{"formula": "CaMg2N2", "sg": "P-3m1", "case": "-2.25% uniaxial strain along [0001], other dimensions held", "xc": "r2SCAN", "average nearest-neighbour interatomic distance [Å]": 2.205, "smallest first-neighbour distance of nitrogen [Å]": 2.112, "maximum first-shell N–neighbour separation r_max [Å]": 2.209}
{"formula": "As4O2Se3S", "sg": "P1", "xc": "r2SCAN+D3(BJ)", "m_h* (harmonic average over directions) [m0]": 0.319, "maximum zone-centre vibrational frequency of the computational cell [cm-1]": 738.2}
{"formula": "indium orthotantalate", "sg": "Cmmm", "xc": "revTPSS", "computed min. direct gap [eV]": 2.535}
{"formula": "TaIrZn", "sg": "Imm2", "case": "on the lattice of TaIrAu", "xc": "HSE06", "remark": "without LO-TO splitting", "ω_max(Γ) [cm-1]": 201}
{"formula": "La3Tl2Ga", "sg": "P-3m1", "xc": "LDA", "near-Fermi-level density of states (DOS, window half-width ≈ 0.2 eV) [states/eV per atom]": 0.790}
{"formula": "copper(II) metasilicate", "sg": "Pmma", "case": "+3% uniaxial strain along [010]", "xc": "PBEsol+DMFT", "remark": "not the ground state", "highest long-lived on-site d-electron moment in the paramagnetic (PM) phase [Bohr magnetons]": 0.861, "largest equal-time local magnetic moment of any d shell [Bohr magnetons]": 0.939}
{"formula": "ScGeSbTe4", "sg": "R3m", "case": "-1.5% biaxial strain in the (0001) plane", "xc": "rVV10", "computed bandgap energy [eV]": 0.0}
{"formula": "ZrNbC2", "sg": "R-3m", "xc": "PBEsol", "e-ph resistivity at 300 K (I ∥ ab) [μΩ-cm]": 20.07, "phonon-limited electrical resistivity ρ_c at 300 K [μΩ-cm]": 17.24, "EPC constant λ": 0.543, "mean free path of electrons at 300 K [nm]": 5.983, "measured": "Zr0.5Nb0.5C (alloy, Fm-3m): resistivity = 68 μΩ cm (before irradiation)"}
{"formula": "Hf3ZrNi2Ga6", "sg": "R3m", "xc": "SevenNet-0 (machine-learned potential)", "speed of sound (shear waves, polycrystal) [km s⁻¹]": 2.262, "Debye temperature derived from elastic moduli [K]": 299.8}
{"formula": "Ga4AlPAs4", "sg": "R3m", "case": "-1.5% biaxial strain in the (0001) plane", "xc": "PET-OMat-S+D3(BJ) (machine-learned potential)", "atomic volume [A^3/atom]": 22}
{"formula": "Ta3P5", "sg": "Cmcm", "case": "+1.5% biaxial strain in the (010) plane", "xc": "PBEsol", "remark": "doubtful: this method may have relaxed the cell to another structure than the given one", "lowest q = 0 optical phonon frequency ν_opt (minus sign if imaginary) [cm-1]": 42.18}
{"formula": "RbNaS", "sg": "P4/nmm", "case": "+1% uniaxial strain along [001]", "xc": "GW (G₀W₀@PBE)", "computed min. direct gap [eV]": 4.136}
{"formula": "VCr3", "sg": "Immm", "xc": "HSE06", "near-Fermi-level density of states (DOS, window half-width ≈ 0.2 eV) [states/eV per atom]": 0.389, "Fermi velocity averaged over the Fermi surface [10⁵ m/s]": 6.851, "G_H [GPa]": 110.4, "Hill Young's modulus E_H [GPa]": 292.0, "ν (Hill average)": 0.323, "polycrystalline longitudinal elastic wave velocity v_l [km s⁻¹]": 7.513}
{"formula": "copper monoxide", "sg": "P4_2/mmc", "xc": "r2SCAN", "atomic volume [A^3/atom]": 11, "measured": "CuO (C2/c): volume = 10.13 Å³/atom (diffraction)"}
{"formula": "NaGeO6I", "sg": "P312", "xc": "SevenNet-0 (machine-learned potential)", "G_H [GPa]": 29.30, "Hill Young's modulus E_H [GPa]": 75.85, "elastic stiffness constant C11 [GPa]": 186.0, "elastic stiffness constant C12 [GPa]": 85.63, "elastic stiffness constant C13 [GPa]": 21.09, "elastic stiffness constant C33 [GPa]": 54.82}
{"formula": "InGaS3", "sg": "Cmc2_1", "case": "-3% uniaxial strain along [100], other dimensions held", "xc": "r2SCAN+D3(BJ)", "remark": "without LO-TO splitting", "ω_max(Γ) [cm-1]": 401}
{"formula": "Mg2CdZnO4", "sg": "I-42m", "xc": "PBEsol", "lowest q = 0 optical phonon frequency ν_opt (minus sign if imaginary) [cm-1]": 123.9}
{"formula": "InB3Sb2As2", "sg": "Cm", "xc": "PBEsol", "near-Fermi-level density of states (DOS, window half-width ≈ 0.2 eV) [states/eV per atom]": 0.180}
{"formula": "MoPAs", "sg": "Cmc21", "xc": "r2SCAN", "lowest q = 0 optical phonon frequency ν_opt (minus sign if imaginary) [cm-1]": 148.1}
{"formula": "RuPtO4", "sg": "Cmmm", "case": "+1.2% biaxial strain in the (001) plane", "xc": "r2SCAN+SOC", "atomic volume [A^3/atom]": 11}
{"formula": "Sr2TaNO3", "sg": "Cmcm", "xc": "GW (G₀W₀@r2SCAN)", "computed min. direct gap [eV]": 2.107}
{"formula": "NbNiCuAl", "sg": "P-6m2", "xc": "LDA (VWN)", "computed bandgap energy [eV]": 0.0}
{"formula": "cubic SrF2", "sg": "Fm-3m", "xc": "revM06", "computed bandgap energy [eV]": 10.7}
{"formula": "InAlSb2", "sg": "P3m1", "xc": "LDA", "formation energy from the elements [eV per atom]": -0.1}